First-principles data

Q: What does r2SCAN+rVV10 give for a cobalt-on-molybdenum substitution (Co_Mo) in tetragonal SrMoO₄ (substitution level 1/8)?
A: The total magnetization of the cell is 3 μ_B and the largest local spin magnetic moment μ_spin is 1.757 μ_B.

Q: What does PBEsol+DMFT give for ZrNbCo₄ (F4̄3m)?
A: The theoretical band gap is 0.00 eV.

Task: estimate the HSE12s result for Ti6NO (P-31c).
Answer: density of states within about 0.4 eV of the Fermi energy 0.376 states/eV per atom

When UAsTe (I4/mmm) is measured, the saturation moment per atom is 0.43 μB (magnetization).
Task: estimate the SCAN+rVV10 result for UAsTe (P4/nmm).
Answer: net spin moment 0.80 μ_B/atom